DFT results

PBE+D3(BJ) run on ordered W0.5Mo0.5O2 in Cm, under an applied pressure of 3 GPa finished: volume = 11 A^3/atom
SevenNet-0+D3(BJ) (machine-learned potential) run on aurous sulfide in Pn-3m, under an applied pressure of 1.5 GPa finished: volume = 24 A^3/atom; vs observed: Au2S (Pn-3m) at ambient pressure: volume = 21.09 Å³/atom (diffraction)
PBE run on Ru4Ge3Sn in R3, +2.4% biaxial strain in the (0001) plane finished: volume = 16 A^3/atom
PBE+D3(BJ) run on ordered W0.25Mo0.75S1.5Se0.5 in P3m1, (0001)-plane biaxial strain: +3% finished: volume = 19 A^3/atom
PBEsol run on germanium(IV) nitride in I-43d, (111)-plane biaxial strain: +1.5% finished: volume = 12 A^3/atom
LDA run on ordered Mg0.5Cd0.5GeO2 in P4mm finished: volume = 12 A^3/atom
PBEsol run on rubidium yttrium sulfide RbYS2 in R-3m finished: volume = 26 A^3/atom; vs observed: volume = 26.95 Å³/atom (302 K, diffraction)
PET-MAD-S 1.6 (machine-learned potential) run on ZrTi3Si8 in Amm2, +0.75% uniaxial strain along [100] finished: volume = 15 A^3/atom
PET-OMat-S+D3(BJ) (machine-learned potential) run on ordered Mo0.75W0.25Se2 in Imm2, (010)-plane biaxial strain: +2.4% finished: volume = 21 A^3/atom
SevenNet-0 (machine-learned potential) run on NbC in F-43m finished: volume = 14 A^3/atom; vs observed: NbC (Fm-3m): volume = 11.16 Å³/atom (diffraction)
PW91 run on LiBiCr4O8 in Imm2 finished: volume = 12 A^3/atom
r2SCAN run on C4Si3Ta in P3m1 finished: volume = 11 A^3/atom
MACE-MPA-0 (machine-learned potential) run on ordered Mg0.375Zn0.625Te in Pm finished: volume = 32 A^3/atom
GFN1-xTB (tight binding) run on Al2PAs in Pmn21, -0.8% biaxial strain in the (001) plane finished: volume = 21 A^3/atom
PET-MAD-S 1.6 (machine-learned potential) run on silver antimonide Ag3Sb in P-6m2 finished: volume = 20 A^3/atom; vs observed: Ag3Sb (Pmm2): volume = 18.93 Å³/atom (diffraction)
PET-OMat-S (machine-learned potential) run on N8Si3Zr3 in P-6 finished: volume = 14 A^3/atom
PBE run on strontium titanium oxide in Amm2, uniaxial strain ε = +1.5% along [001] finished: volume = 12 A^3/atom; vs observed: unstrained SrTiO3 (Pm-3m): volume = 11.85 Å³/atom (diffraction)
r2SCAN run on tetragonal WSi2 in I4/mmm finished: volume = 13 A^3/atom; vs observed: volume = 13.48 Å³/atom (diffraction)
CHGNet 0.3.0 (machine-learned potential) run on lithium carbide LiC in Immm finished: volume = 13 A^3/atom; vs observed: volume = 11.99 Å³/atom (diffraction)
PBEsol run on lanthanum yttrium gallium oxide LaYGa2O6 in Fm-3m finished: volume = 11 A^3/atom
PET-OMat-S (machine-learned potential) run on chromium molybdenum nitride CrMoN2 in P3m1 finished: volume = 9 A^3/atom
PET-OMat-S (machine-learned potential) run on ordered In0.25Al0.75N in Pm, (001)-plane biaxial strain: +4.5% finished: volume = 13 A^3/atom
PBE run on hafnium orthosilicate in Cmmm, uniaxial strain ε = -1.5% along [001] finished: volume = 10 A^3/atom; vs observed: unstrained HfSiO4 (I41/amd): volume = 10.73 Å³/atom (diffraction)
PBEsol run on spinel nickel chromite in Fd-3m, (001)-plane biaxial strain: +3% finished: volume = 10 A^3/atom; vs observed: unstrained NiCr2O4 (Fd-3m): volume = 10.24 Å³/atom (302 K, diffraction)